Simulation summary

At the MACE-MPA-0 (machine-learned potential) level, Ba2ZnO3 (C2/c) shows an atomic volume of 18.3 Å³ per atom. Experimentally, it has a volume of 17.36 Å³/atom (diffraction). According to MACE-MPA-0 (machine-learned potential), InGaAl2O6 (R3) has an atomic volume of 10.1 Å³ per atom. According to r²SCAN, elemental potassium (Fm-3m) has an atomic volume of 76.3 Å³ per atom. As measured, K (Im-3m) has a volume of 71.77 Å³/atom (66 K, diffraction). At the WC level, Cd3HgSe4 (P-43m) shows an atomic volume of 28.6 Å³ per atom. At the PBEsol level, Al7InP3As2Sb3 (Pm) shows an atomic volume of 24.7 Å³ per atom. At the SevenNet-0 (machine-learned potential) level, NiAs-type PtSb (P63/mmc) shows an atomic volume of 21.3 Å³ per atom. Measurements on it find a volume of 20.10 Å³/atom (diffraction). According to PBE, TiCo6Si3Ge3 (P3m1) has an atomic volume of 12.4 Å³ per atom. At the PBE level, zirconium orthogermanate (Cmmm) shows an atomic volume of 11.5 Å³ per atom. When ZrGeO4 (I41/a) is measured, the volume is 10.41 Å³/atom (diffraction). At the PET-MAD-S 1.6 (machine-learned potential) level, Ge2SiN4 (P21/m) shows an atomic volume of 11.6 Å³ per atom. According to rev-vdW-DF2, MgPbO2 (P4mm) has an atomic volume of 17.5 Å³ per atom. At the PBEsol level, Sr5SbP2O12 (P2/m) shows an atomic volume of 12.4 Å³ per atom. At the PBE level, Bi2Sb2Te5Se (Cm) shows an atomic volume of 34.7 Å³ per atom. At the MACE-MPA-0+D3(BJ) (machine-learned potential) level, orthorhombic magnesium germanium nitride shows an atomic volume of 11.9 Å³ per atom. At the PBE level, In2GaAl2As5 (R3m) shows an atomic volume of 25.9 Å³ per atom. At the PET-OMat-S (machine-learned potential) level, Lu2Fe3NiB4C2 (C222) shows an atomic volume of 10.7 Å³ per atom. At the PBEsol level, Nb5CN4 (I4/m) shows an atomic volume of 10.6 Å³ per atom. At the PET-OMAD-S (machine-learned potential) level, Cd2ZnSe3 (I-4m2) shows an atomic volume of 26.1 Å³ per atom. At the r2SCAN+D3(BJ)-ATM level, CaBiS2F (P4/nmm) shows an atomic volume of 21.3 Å³ per atom. At the PBE level, gamma-trisilicon tetranitride shows an atomic volume of 8.4 Å³ per atom. When Si3N4 (P63/m) is measured, the volume is 10.39 Å³/atom (200 K, diffraction). At the r²SCAN level, Y4HfZrO10 (Amm2) shows an atomic volume of 15.5 Å³ per atom. According to PBE, magnesium silicon diphosphide (Pna2_1) has an atomic volume of 21.3 Å³ per atom. Measurements on MgSiP2 (I-42d) find a volume of 20.65 Å³/atom (diffraction). According to MACE-MPA-0 (machine-learned potential), BaAg2S2 (P-3m1) has an atomic volume of 24.8 Å³ per atom. As measured, BaAg2S2 (P-3m1) has a volume of 23.97 Å³/atom (diffraction). At the PW91 level, AgCuAl2 (Imm2) shows an atomic volume of 15.4 Å³ per atom. According to PBE, La6AlAs (P4/mmm) has an atomic volume of 29.9 Å³ per atom.